Computed values

According to DFT-PBE, L10 titanium aluminide (at 8 GPa) has a min. optical phonon freq. at Γ (imag. as negative) of 286.0 cm-1.
At the DFT-PBEsol level, ordered Sn0.5Ge0.25Si0.25 (space group P-4m2, no. 115) (+2% uniaxial strain along [001]) shows a bulk elastic modulus of 54 GPa.
At the DFT-r2SCAN level, PtMo (space group Pmma, no. 51) shows a formation enthalpy of -0.3 eV per atom.
According to HSE03, T2-Al2MgC2 (space group P-3m1, no. 164) (+2% uniaxial strain along [11-20]) has a computed minimum direct band gap of 3.405 eV.
According to DFT-PBEsol, TlNaO2 (space group R-3m, no. 166) (at 4.5 GPa) (remark: without LO-TO splitting) has a highest Γ-point phonon frequency of 441 cm-1.
According to DFT-PBEsol, cubic potassium tantalate (-3.6% biaxial strain in the (001) plane, other dimensions held) has a computed minimum direct band gap of 2.737 eV. In the lab, unstrained KTaO3 (Pm-3m) shows a smallest direct gap of 4.35 eV (single crystal, spectroscopic ellipsometry).
At the DFT-PBEsol level, Al3NiCu (space group P3m1, no. 156) (remark: without LO-TO splitting) shows a highest Γ-point phonon frequency of 386 cm-1.
At the DFT-PBEsol level, Al3P2As (space group P3m1) shows an isotropic aggregate V_S of 3.919 km/s and a Debye temperature Θ_D from the average sound velocity of 468.9 K.
According to DFT-PBEsol, Ga2Al2Sr (space group P-3m1, no. 164) has a bulk elastic modulus of 48 GPa.
According to DFT-PBEsol, NbZrC (space group R3m, no. 160) has a Debye temperature Θ_D from the average sound velocity of 334.5 K.
At the DFT-PBEsol level, AlIn2NAs2 (space group I-4m2, no. 119) shows a formation enthalpy of -0.1 eV per atom.
According to DFT-r2SCAN, Al3N2P (space group P3m1, no. 156) (on the lattice of Ga3N2P) has an average DOS within approximately ±0.2 eV of the Fermi level of 0.046 states/eV per atom.
According to PET-OMAD-S (machine-learned potential), magnesium germanium nitride (space group I-42d, no. 122) has a bulk elastic modulus of 151 GPa.
According to WC, B2 rhodium aluminide (space group Pm-3m, no. 221) (-0.5% uniaxial strain along [111]) has a mean atomic volume of 13 Å3/atom.
At the DFT-PBE level, ordered Sn0.25Si0.75 (space group P3m1, no. 156) (on the lattice of GeSi3) shows an average DOS within approximately ±0.2 eV of the Fermi level of 0.098 states/eV per atom.
According to r²SCAN+SOC, AgIr3 (space group P4/mmm, no. 123) has an average DOS within approximately ±0.2 eV of the Fermi level of 0.705 states/eV per atom and an average v_F of 4.891 10⁵ m/s.